According to optB86b-vdW, Ge2SiN4 (space group Cc) (-4.5% biaxial strain in the (010) plane, other dimensions held) has a hole mass (harmonic mean over directions) of 1.216 m_e.

At the LDA level, InGa3Al2N6 (space group R3) (biaxial ε_∥ = +3%, (0001) plane) shows a hole mass (harmonic mean over directions) of 0.477 m_e.

At the LDA level, Ag2In2GeS6 (space group Cc) (+1.12% shear strain between [010] and [001]) shows a hole mass (harmonic mean over directions) of 0.890 m_e.

According to r2SCAN, InAlO3 (space group R32) (+2.25% uniaxial strain parallel to [0001]) (remark: doubtful) has a hole mass (harmonic mean over directions) of 1.716 m_e.

According to PBEsol, willemite-II Si3N4 (remark: doubtful) has a hole mass (harmonic mean over directions) of 1.311 m_e.

According to PBE+D3(BJ), 3R-MoSe2 (space group R3m) (+0.75% biaxial strain in the (0001) plane) has a hole mass (harmonic mean over directions) of 0.830 m_e, an energy relative to the unstrained cell of 1.376 meV/atom and a mean in-plane stress, positive in tension of 1.594 GPa. Experiment gives MoSe2 (P63/mmc) a hole mass of 0.6 m_e (monolayer, 80 K, micro-ARPES).

At the LDA level, MgZn2S2Se (space group P3m1) shows a hole mass (harmonic mean over directions) of 0.332 m_e.

According to mBJ+SOC, YSeH (space group P-6m2) ((0001) biaxial strain, ε_∥ = +1.5%, ε_⊥ = 0) has a hole mass (harmonic mean over directions) of 0.304 m_e.

At the PBE level, Ga2InN3 (space group P-3m1) (remark: doubtful: the gap is so narrow that the bands may be inverted) shows a hole mass (harmonic mean over directions) of 0.671 m_e.

According to AM05, CdGa2S4 (space group Fd-3m) (+2.4% uniaxial strain along [001]) (remark: doubtful) has a hole mass (harmonic mean over directions) of 0.699 m_e. Experiment gives unstrained CdGa2S4 (I-4) a hole mass of 0.59 m_e (single crystal, 10 K, analysis of measured exciton spectra).

According to PBE, an atomically thin sheet of Bi4Te3Se3 (biaxial strain ε_∥ = +0.75%) (remark: doubtful) has a hole mass (harmonic mean over directions) of 1.372 m_e.

At the PBEsol level, Ga3Al2Sb5 (space group R3m) (-1.5% uniaxial strain along [1-100]) (remark: doubtful: the gap is so narrow that the bands may be inverted) shows a hole mass (harmonic mean over directions) of 0.058 m_e.

According to PBE, HgMnTe2 (space group Cm) (remark: doubtful: the gap is so narrow that the bands may be inverted) has a hole mass (harmonic mean over directions) of 0.486 m_e.

At the r2SCAN level, Ba4HfZrTi2O12 (space group Amm2) (biaxial ε_∥ = +1%, (100) plane) (remark: doubtful) shows a hole mass (harmonic mean over directions) of 1.387 m_e.

According to mBJ, NaLaZr2O6 (space group I-42m) has a hole mass (harmonic mean over directions) of 1.557 m_e.

At the PBEsol level, ScInGa2O6 (space group R3) (remark: doubtful) shows a hole mass (harmonic mean over directions) of 1.931 m_e.